DFT results

compound, space group, system, method, remark, result, experiment
rock-salt calcium selenide, Fm-3m, -, HSE06+D3, -, V/N 24.8 Å³ per atom, -
AsInSiSn, R3m, temperature: 300, "Boltzmann equation in PET-MAD, on a structure that the potential relaxed and DFT didn't", -, "wave-like tunneling fraction of κ_L at room temperature from the Boltzmann transport equation with a machine learning potential 0.37 %; 4ph share of the total scattering rate of heat-carrying phonons at room temperature (phonon BTE with an ML potential) 18.7 %; thermal-conductivity-weighted median phonon mean free path at room temperature from the BTE with a machine-learning interatomic potential 713.4 nm; κ_lat (a axis, 300 K, MLIP-BTE) 29.12 W m⁻¹ K⁻¹; κ_lat along the b axis at room temperature from the phonon Boltzmann equation with a machine-learned potential 29.12 W m⁻¹ K⁻¹; lattice contribution to the c-axis thermal conductivity at room temperature from Boltzmann transport theory with a machine learning potential (MLP) 26.65 W m⁻¹ K⁻¹", -
SbTeI (antimony telluroiodide), Pnma, -, hybrid DFT (HSE06), -, calculated band gap 1.46 eV, "SbTeI (phase not stated): optical gap 1.28 eV (in the basal plane, light polarised E perpendicular to c)"
Li3GeSb3Te7, R3, "temperature: 600, bands: hse06, carriers: electrons, doping: 19", r2SCAN's bands fitted to HSE06's (with spin-orbit coupling), -, band gap used in the calculation (HSE06 with spin-orbit coupling) 0.93 eV, -
CoO6Pb2Te, P21/c, -, r2SCAN+U, -, heat of formation -1.31 eV atom⁻¹, -
MoSe2 (molybdenum diselenide), P-6m2, carriers: electrons, hybrid DFT (HSE06), -, "HSE06 conduction-band effective mass in the light-mass direction 0.58 m0; HSE06 conduction-band effective mass in the heavy-mass direction 1.11 m0; assured m*_DOS,e (HSE06) 1.64 m0; electron Fermi-surface complexity factor calculated with the HSE06 hybrid functional 6; assured Fermi surface complexity factor for electrons from HSE06 3.8; HSE06 minimum direct CB1–CB2 splitting near the CBM 0.72 eV", -
Al6CaLa3O10Si6Th4, R3m, -, DFT (r2SCAN), -, magnetic moment 0.00 μB per atom, -
GeSe, Cmc21, (100) surface, r2SCAN+rVV10, -, valence band maximum below the vacuum level 4.84 eV, "GeSe (orthorhombic layered, Pnma): ionisation energy 5.12 eV ((100) face, UPS)"
BaF2O3W, Pmmn, -, hybrid DFT (HSE06), -, heat of formation -2.84 eV atom⁻¹, -
half-Heusler GeNiZr, F-43m, carriers: holes, "a model fitted to full electron-phonon transport (PBEsol, on bands fitted to HSE06's, with spin-orbit coupling)", -, "optimised power factor S²σ for hole doping (directional mean, model calibrated on full matrix elements) 40 μW/(cm K²)", -
InSe2Ta, P63/mmc, -, DFT (r2SCAN), -, heat of formation -0.74 eV atom⁻¹, -
ZnGeN2 (zinc germanium nitride), I-42d, temperature: 300, Boltzmann equation in r2SCAN, -, "average lattice thermal conductivity at room temperature (r2SCAN) 64.2 W m⁻¹ K⁻¹; minimum principal component of κ_ph(300 K) from the BTE at the r²SCAN level 61.64 W m⁻¹ K⁻¹; ratio of maximum to minimum directional lattice thermal conductivity at room temperature from the Boltzmann transport equation with the r2SCAN functional 1.12; mean phonon Γ/ω at room temperature (r2SCAN BTE) 0.65 %; proportion of κ_L due to wave-like phonon tunnelling at room temperature (Boltzmann equation, r2SCAN) 0.51 %", -
BiO2Tl, Pm, -, DFT (r2SCAN), -, density ρ 9.04 g cm⁻³; energy relative to competing phases 87 meV per atom; cohesive energy per atom 3.47 eV atom⁻¹, -
K8Ag4InAl3As8, P-42m, -, r2SCAN+rVV10, -, density ρ 4.28 g cm⁻³; energy relative to competing phases 83 meV per atom; cohesive energy per atom 2.92 eV atom⁻¹; total DOS at the Fermi energy 0.02 per eV per atom, -
ordered CuHg0.5Zn0.5Br3, C2, -, r2SCAN+rVV10, -, magnetic moment 0.00 μB per atom, -
TeO2 (tellurium dioxide), I41/amd, (102)-oriented surface, DFT (r2SCAN), perhaps lowered by a distortion, surface energy per unit area 0.15 J/m², -
F4LuRb, Pnma, -, DFT (r2SCAN), -, V/N 16.4 Å³ per atom, -
Te4TiZr, P-3m1, spin-orbit: if heavy, "Eliashberg theory (on r2SCAN's linear response, with PBEsol's spin-orbit correction)", -, "T_c (isotropic Migdal–Eliashberg) 0.0 K; anisotropic Eliashberg T_c (r2SCAN, with any spin-orbit correction) 0.0 K; λ 0.30; logarithmic moment ω_log of the Eliashberg spectral function at the r2SCAN level, after any spin-orbit correction 12.0 meV; Sommerfeld coefficient γ (r2SCAN, SOC-corrected where applicable) 5.26 mJ/(mol K²); electron–phonon coupling constant times mean square phonon energy (r2SCAN, including any spin–orbit correction) 57 meV²", -
S4Sc3, C2/m, -, DFT (r2SCAN), -, "plasma frequency anisotropy ω_p,mid/ω_p,max along the principal axes 0.76; solar absorption efficiency of a flat surface 74 %; plasmonic quality factor −ε_1/ε_2 at 1064 nm 0.00; reflectivity R(λ = 1064 nm) 34 %; 1064 nm reflectivity contrast between light polarizations 16 points", -
AgIn2NaSe4, R-3m, -, r2SCAN+rVV10, -, density ρ 6.13 g cm⁻³; energy relative to competing phases 11 meV per atom; cohesive energy per atom 3.30 eV atom⁻¹, -
Ga3LuO9Y2, P63cm, -, DFT (r2SCAN), -, heat of formation -2.99 eV atom⁻¹, -
(10-13) Ag2CdMg2Te4 surface, P-3m1, -, r2SCAN+rVV10, -, surface energy per unit area 0.45 J/m², -
B19C2N19, R3m, spin-unpolarized, hybrid DFT (HSE06), -, heat of formation -1.20 eV atom⁻¹, -
Bi17Te2, R-3m, -, r2SCAN+rVV10, -, density ρ 9.46 g cm⁻³; energy relative to competing phases 9 meV per atom; cohesive energy per atom 2.58 eV atom⁻¹; total DOS at the Fermi energy 0.27 per eV per atom, -
BeNiO3, P63/mmc, -, r2SCAN+U, -, compression modulus 87 GPa, -
NbO10VWZr, P2, -, r2SCAN+rVV10, -, magnetic moment 0.00 μB per atom, -
Sr(NH3)2Te, C2/c, -, DFT (r2SCAN), -, clamped-ion permittivity ε_∞ computed with the r2SCAN functional 3.83, -
ClCsK, R3m, -, DFT (PBEsol), -, electron-phonon resistivity at 300 K 21.5 micro-ohm cm, -
ZnH2 (zinc hydride), Cmce, -, hybrid DFT (HSE06), -, calculated band gap 2.20 eV, -
ordered W0.5Mo0.5O3, R-3, -, r2SCAN+U, -, rigidity modulus 71 GPa; Young's modulus of elasticity 150 GPa, -
Pb2SnO6, P42/mnm, "temperature: 300, grain: 50", "Boltzmann equation in PET-MAD, on a structure that the potential relaxed and DFT didn't", -, "wave-like tunneling fraction of κ_L at room temperature from the Boltzmann transport equation with a machine learning potential 2.55 %; 4ph share of the total scattering rate of heat-carrying phonons at room temperature (phonon BTE with an ML potential) 7.0 %; thermal-conductivity-weighted median phonon mean free path at room temperature from the BTE with a machine-learning interatomic potential 47.6 nm; κ_lat (a axis, 300 K, MLIP-BTE) 13.93 W m⁻¹ K⁻¹; κ_lat along the b axis at room temperature from the phonon Boltzmann equation with a machine-learned potential 13.93 W m⁻¹ K⁻¹; lattice contribution to the c-axis thermal conductivity at room temperature from Boltzmann transport theory with a machine learning potential (MLP) 12.42 W m⁻¹ K⁻¹", -
TbB3O6, C2/c, -, hybrid DFT (HSE06), 4f levels left out, calculated band gap 7.55 eV, -